r2SCAN gives AlN3ScY in P3m1 (under biaxial strain of -3% in the (0001) plane) a volume of 11 Å³ per atom.
r2SCAN gives Si3Sn in P3m1 (under biaxial strain of -1% in the (0001) plane) a volume of 23 Å³ per atom.
PBEsol gives double perovskite Ba2MgO6W a volume of 13 Å³ per atom. In the lab, Ba2MgO6W (Fm-3m) shows a volume of 13.35 Å³/atom (diffraction).
revTPSS predicts that MoP in P-6m2 has a volume of 14 Å³ per atom. Measurements on it find a volume of 14.35 Å³/atom (diffraction).
r2SCAN predicts that CMoN2Nb2 in P-6m2 has a volume of 11 Å³ per atom.
PBE gives CaAl2Ge2 in P-3m1 a volume of 22 Å³ per atom. Measurements on CaAl2Ge2 (P-3m1) find a volume of 21.68 Å³/atom (293 K, diffraction).
LDA gives L11 CuPt in R-3m a volume of 13 Å³ per atom.
PBE predicts that hexagonal Li3Sb in P63/mmc has a volume of 20 Å³ per atom. In experiments on it, the volume is 19.88 Å³/atom (diffraction).
PBEsol gives face-centered cubic Sr a volume of 52 Å³ per atom. When it is measured, the volume is 56.32 Å³/atom (diffraction).
PET-OMAD-S (machine-learned potential) predicts that CdMgSSe in P3m1 has a volume of 25 Å³ per atom.
GFN1-xTB (tight binding) predicts that AsIn4P3 in P-43m has a volume of 27 Å³ per atom.
PBEsol predicts that cubic CdTe (-3% uniaxial deformation along [001]) has a volume of 34 Å³ per atom. Measurements on unstrained CdTe (F-43m) find a volume of 34.01 Å³/atom (diffraction).
r2SCAN predicts that NiZr2 in I4/mcm has a volume of 18 Å³ per atom. Experiment gives it a volume of 18.47 Å³/atom (diffraction).
EAM (force field) predicts that AgNi in I41/amd has a volume of 15 Å³ per atom.
LDA gives Sn2GeSi in P-4m2 (+3% uniaxial strain along [001]) a volume of 27 Å³ per atom.
PBE predicts that Cd2SSe in P-4m2 has a volume of 28 Å³ per atom.
PBEsol gives chalcopyrite CuGaTe2 a volume of 27 Å³ per atom.
PBEsol gives fluorite-type H2Lu a volume of 10 Å³ per atom. In the lab, it shows a volume of 10.62 Å³/atom (diffraction).
LDA predicts that half-Heusler AsCoTi has a volume of 14 Å³ per atom.
PBEsol gives B1 PbSe a volume of 28 Å³ per atom. Experiment gives it a volume of 28.67 Å³/atom (298 K, diffraction).
r2SCAN gives HfTaC2 in P4/mmm (1 + 1 superlattice) a volume of 12 Å³ per atom.
PBEsol gives BaCO3 in R3m (+1.5% uniaxial strain along [0001]) a volume of 15 Å³ per atom. In the lab, unstrained BaCO3 (Pnma) shows a volume of 15.19 Å³/atom (diffraction).
PET-OMAD-S (machine-learned potential) predicts that body-centered cubic Nb (pressurized to 6 GPa) has a volume of 17 Å³ per atom. When Nb (Im-3m) at ambient pressure is measured, the volume is 17.98 Å³/atom (diffraction).
LDA gives AlGaInP3 in P3m1 a volume of 22 Å³ per atom.
PET-OMAD-S (machine-learned potential) predicts that ZnTe in F-43m (-0.5% biaxial strain in the (001) plane) has a volume of 28 Å³ per atom. In the lab, unstrained ZnTe (F-43m) shows a volume of 28.08 Å³/atom (diffraction).
PBE predicts that TiSiC2 in P3m1 (+1% uniaxial strain along [1-100]) has a volume of 12 Å³ per atom.
PET-OMAD-S (machine-learned potential) predicts that Nb2Ru3Ti in P4/mmm has a volume of 15 Å³ per atom.
LDA gives rock-salt YSe in Fm-3m a volume of 22 Å³ per atom. Experiment gives it a volume of 23.76 Å³/atom (diffraction).
PBEsol predicts that rock-salt FRb in Fm-3m has a volume of 22 Å³ per atom. In the lab, it shows a volume of 22.43 Å³/atom (diffraction).
PBEsol predicts that TaNbN2 in P-6m2 (2 + 2 superlattice) has a volume of 11 Å³ per atom.
MACE-MPA-0 (machine-learned potential) gives B2 RuTi in Pm-3m (under biaxial strain of +1% in the (001) plane) a volume of 15 Å³ per atom. Experimentally, unstrained RuTi (Pm-3m) has a volume of 14.47 Å³/atom (diffraction).
r2SCAN gives fluorite-type NiSi2 a volume of 13 Å³ per atom. As measured, it has a volume of 13.17 Å³/atom (diffraction).